First-principles data

Compound, Space group, Case, experiment, Theory, Remark, Result
KTlO, R-3m, -, -, HSE06+D3, doubtful: two programs disagree under rev-vdW-DF2, lattice constant c 32.55 Å; mean distance from the K site to its 4 nearest neighbours 2.708 Å
Bi1 La1 O3, R-3, at a pressure of 2 GPa, -, DFT (r2SCAN), doubtful: two programs disagree under PBEsol, lattice constant c 14.57 Å
Au1 Ba2 F1 O2, R-3m, -, -, DFT (r2SCAN), doubtful, lattice constant c 25.17 Å
InFeF6, P-1, -1% uniaxial strain along [11-20], -, hybrid DFT (HSE06), -, lattice constant c 5.611 Å; density 3.989 g/cm³; mean distance to the nearest neighbour 1.950 Å; shortest distance from F to its first shell of neighbours 1.931 Å; longest distance from F to its first shell of neighbours 2.076 Å
Cd1 Hf1 O3, R-3, (10-10) plane strained biaxially by +1.6%, -, hybrid DFT (HSE06), -, lattice constant c 15.23 Å; density 8.387 g/cm³; mean distance to the nearest neighbour 2.087 Å; shortest distance from Hf to its first shell of neighbours 2.041 Å; longest distance from Hf to its first shell of neighbours 2.159 Å; strain normal to the (10-10) plane -1.398 %
BSiPN4, R3, +3% biaxial strain in the (10-10) plane, -, DFT (r2SCAN), -, lattice constant c 13.96 Å; density 2.434 g/cm³; mean distance to the nearest neighbour 1.513 Å; shortest distance from B to its first shell of neighbours 1.451 Å; longest distance from B to its first shell of neighbours 1.477 Å; strain normal to the (10-10) plane -1.281 %
GeSiC2, P-6m2, +1% uniaxial strain along [11-20], -, r2SCAN+D3(BJ), -, lattice constant c 6.988 Å; density 3.434 g/cm³; mean distance to the nearest neighbour 1.819 Å; shortest distance from Si to its first shell of neighbours 1.818 Å; longest distance from Si to its first shell of neighbours 1.826 Å; mean transverse strain -0.151 %
HfSc3Ta4Ga4, I4mm, -3% uniaxial strain along [100], -, DFT (r2SCAN), -, lattice constant c 15.02 Å; density 9.702 g/cm³; mean distance to the nearest neighbour 2.731 Å; shortest distance from Sc to its first shell of neighbours 2.753 Å; longest distance from Sc to its first shell of neighbours 2.900 Å; mean transverse strain 0.461 %
Cu2SnSiS4, I-42m, -, -, DFT (r2SCAN), doubtful: two programs disagree under PBEsol, lattice constant c 9.125 Å
Nb2 O5, C2/m, uniaxial strain ε = +3% along [001], -, DFT (r2SCAN), doubtful: two programs disagree under PBEsol, lattice constant c 5.650 Å
CaCo2O6, P-31m, +2.25% uniaxial strain along [11-20], -, DFT (r2SCAN), -, lattice constant c 4.996 Å; density 4.161 g/cm³; mean transverse strain -0.774 %
B2 O6 Pt1 Sr1, R-3, (11-20) plane strained biaxially by +3%, -, DFT (r2SCAN), -, lattice constant c 17.41 Å; density 5.564 g/cm³; mean distance to the nearest neighbour 1.559 Å; shortest distance from B to its first shell of neighbours 1.376 Å; longest distance from B to its first shell of neighbours 1.387 Å; strain normal to the (11-20) plane -2.299 %
ZrS2, P63mc, +3% uniaxial strain along [11-20], "unstrained ZrS2 (hexagonal, P-3m1): density 3.82 g/cm³ (theoretical density)", HSE06+D3, -, lattice constant c 12.02 Å; density 3.608 g/cm³; mean distance to the nearest neighbour 2.547 Å; shortest distance from Zr to its first shell of neighbours 2.547 Å; longest distance from Zr to its first shell of neighbours 2.575 Å; mean transverse strain -0.592 %
Cu2 La1 Lu1 O2 Se2, P4mm, uniaxial strain ε = -1.6% along [100], -, DFT (r2SCAN), -, lattice constant c 8.840 Å; density 7.771 g/cm³; mean distance to the nearest neighbour 2.363 Å; shortest distance from Se to its first shell of neighbours 2.481 Å; longest distance from Se to its first shell of neighbours 2.514 Å; mean transverse strain 0.483 %
Te4 W3, P6_3/m, uniaxial strain ε = +1.5% along [1-100], -, DFT (r2SCAN), -, lattice constant c 3.528 Å; density 10.21 g/cm³; mean distance to the nearest neighbour 2.735 Å; shortest distance from Te to its first shell of neighbours 2.728 Å; longest distance from Te to its first shell of neighbours 3.170 Å; mean transverse strain -0.376 %
BaSe3, P-421m, +2.4% uniaxial strain along [100], "unstrained BaSe3 (BaS3 type, P-421m): density 5.52 g/cm³ (X-ray powder diffraction); unstrained BaSe3 (P-421m): a = 7.28, c = 4.25 Å (powder, Guinier X-ray diffraction)", DFT (r2SCAN), -, lattice constant c 4.267 Å; density 5.321 g/cm³; mean distance to the nearest neighbour 2.628 Å; shortest distance from Se to its first shell of neighbours 2.383 Å; longest distance from Se to its first shell of neighbours 2.383 Å; mean transverse strain -0.793 %
ordered Cd0.8Mg0.2S0.8Se0.2, R3m, (11-20) plane strained biaxially by +2.4%, -, DFT (r2SCAN), -, lattice constant c 52.25 Å; density 4.327 g/cm³; mean distance to the nearest neighbour 2.549 Å; shortest distance from Cd to its first shell of neighbours 2.563 Å; longest distance from Cd to its first shell of neighbours 2.681 Å; strain normal to the (11-20) plane -2.239 %
Al1 Ga2 P1 Sb2, P3m1, (10-10) plane strained biaxially by -2%, -, DFT (r2SCAN), -, lattice constant c 10.10 Å; density 4.799 g/cm³; mean distance to the nearest neighbour 2.484 Å; shortest distance from Ga to its first shell of neighbours 2.333 Å; longest distance from Ga to its first shell of neighbours 2.618 Å; strain normal to the (10-10) plane 1.315 %
Ge1 N2 Na2, I4/mmm, (100) plane strained biaxially by -0.75%, -, hybrid DFT (HSE06), -, lattice constant c 12.40 Å; density 2.981 g/cm³; mean distance to the nearest neighbour 1.962 Å; shortest distance from Ge to its first shell of neighbours 1.681 Å; longest distance from Ge to its first shell of neighbours 1.681 Å; strain normal to the (100) plane 0.334 %
ordered AlAs0.6Sb0.4, R3m, -, -, DFT (r2SCAN), doubtful: two programs disagree under PBEsol, lattice constant c 51.01 Å
LiBa4CuC2O10, I-42m, +1.5% uniaxial strain along [100], -, hybrid DFT (HSE06), -, lattice constant c 15.19 Å; density 5.213 g/cm³; mean distance to the nearest neighbour 1.803 Å; shortest distance from O to its first shell of neighbours 1.277 Å; longest distance from O to its first shell of neighbours 1.845 Å; mean transverse strain -0.344 %
alpha-Ga2O3, R-3c, -3.6% biaxial strain in the (10-10) plane, "unstrained Ga2O3 (corundum, R-3c): density 6.44 g/cm³ (calculated from unit cell); unstrained Ga2O3 (α (corundum type), R-3c): a = 4.979, c = 13.429 Å (297 K, X-ray diffraction)", DFT (r2SCAN), -, lattice constant c 12.96 Å; density 6.729 g/cm³; mean distance to the nearest neighbour 1.882 Å; shortest distance from O to its first shell of neighbours 1.871 Å; longest distance from O to its first shell of neighbours 2.114 Å; strain normal to the (10-10) plane 3.268 %
Li2 O1, P4_2/mnm, uniaxial strain ε = -0.75% along [100], "unstrained Li2 O1 (CaF2 type, Fm-3m): density 2.013 g/cm³", DFT (PBEsol), -, lattice constant c 3.061 Å; density 1.766 g/cm³; mean distance to the nearest neighbour 1.889 Å; shortest distance from O to its first shell of neighbours 1.889 Å; longest distance from O to its first shell of neighbours 1.909 Å; mean transverse strain 0.348 %
B1 Se1, R-3m, (0001) plane strained biaxially by +2%, -, r2SCAN+D3(BJ), doubtful: two programs disagree under rev-vdW-DF2, lattice constant c 21.06 Å; strain normal to the (0001) plane -0.497 %
ordered PbS0.5Se0.25Te0.25, P4mm, uniaxial strain ε = +1.5% along [100], -, hybrid DFT (HSE06), -, lattice constant c 12.53 Å; density 7.606 g/cm³; mean distance to the nearest neighbour 2.901 Å; shortest distance from S to its first shell of neighbours 2.789 Å; longest distance from S to its first shell of neighbours 3.148 Å; mean transverse strain -0.522 %
Y2O2Te, I4/mmm, +0.8% uniaxial strain along [100], -, hybrid DFT (HSE06), -, lattice constant c 12.42 Å; density 5.858 g/cm³; mean distance to the nearest neighbour 2.472 Å; shortest distance from O to its first shell of neighbours 2.229 Å; longest distance from O to its first shell of neighbours 2.240 Å; mean transverse strain -0.168 %
Cu4 Ni2 Sb3 Sn3, R32, (11-20) plane strained biaxially by +3%, -, DFT (r2SCAN), -, lattice constant c 15.56 Å; density 8.071 g/cm³; mean distance to the nearest neighbour 2.597 Å; shortest distance from Sn to its first shell of neighbours 2.659 Å; longest distance from Sn to its first shell of neighbours 2.747 Å; strain normal to the (11-20) plane -2.909 %
F6 Sn1 Zn1, R-3, (0001) plane strained biaxially by +3%, "unstrained F6 Sn1 Zn1 (R-3): a = 5.216, c = 13.801 Å (powder)", DFT (r2SCAN), -, lattice constant c 13.71 Å; density 4.464 g/cm³; mean distance to the nearest neighbour 1.980 Å; shortest distance from Zn to its first shell of neighbours 2.020 Å; longest distance from Zn to its first shell of neighbours 2.020 Å; strain normal to the (0001) plane -1.632 %
F3 Na3 O3 Te1, R3, -, -, hybrid DFT (HSE06), doubtful: two programs disagree under PBEsol, lattice constant c 14.59 Å; shortest distance from F to its first shell of neighbours 2.020 Å; longest distance from F to its first shell of neighbours 2.020 Å
Au2 Nb3, I4/mmm, uniaxial strain ε = +3% along [100], "unstrained Au2 Nb3 (I4/mmm): a = 3.38, c = 15.18 Å (diffraction)", DFT (r2SCAN), -, lattice constant c 15.19 Å; density 12.54 g/cm³; mean distance to the nearest neighbour 2.853 Å; shortest distance from Au to its first shell of neighbours 2.850 Å; longest distance from Au to its first shell of neighbours 3.504 Å; mean transverse strain -1.116 %
tetragonal SiS2, I-42d, (100) plane strained biaxially by -0.8%, "unstrained SiS2 (I-42d): a = 5.42, c = 8.718 Å (diffraction); unstrained SiS2 (orthorhombic, Ibam): density 2.04 g/cm³", DFT (r2SCAN), -, lattice constant c 8.625 Å; density 2.320 g/cm³; mean distance to the nearest neighbour 2.133 Å; shortest distance from Si to its first shell of neighbours 2.132 Å; longest distance from Si to its first shell of neighbours 2.135 Å; strain normal to the (100) plane 0.381 %
La2NbAsO8, I-4m2, -1% biaxial strain in the (100) plane, -, DFT (r2SCAN), -, lattice constant c 6.660 Å; density 5.099 g/cm³; mean distance to the nearest neighbour 1.878 Å; shortest distance from Nb to its first shell of neighbours 1.839 Å; longest distance from Nb to its first shell of neighbours 1.841 Å; strain normal to the (100) plane 0.633 %